{"formula": "RuCo2NiSi8", "sg": "P2/m", "xc": "GFN1-xTB (tight binding)", "cell volume per atom [Å3/atom]": 14.6}
{"formula": "Li2ZnSnS4", "sg": "I-42m", "case": "-0.75% uniaxial strain along [100]", "xc": "DFT-LDA", "cell volume per atom [Å3/atom]": 20.1}
{"formula": "Ga3LuO6", "sg": "R3", "xc": "revPBE", "cell volume per atom [Å3/atom]": 11.3}
{"formula": "TiSO5", "sg": "Pnma", "case": "under biaxial strain of -1.6% in the (001) plane", "xc": "DFT (PBEsol)", "cell volume per atom [Å3/atom]": 13.5, "lab value": "unstrained TiSO5 (Pnma): volume = 12.95 Å³/atom (298 K, diffraction)"}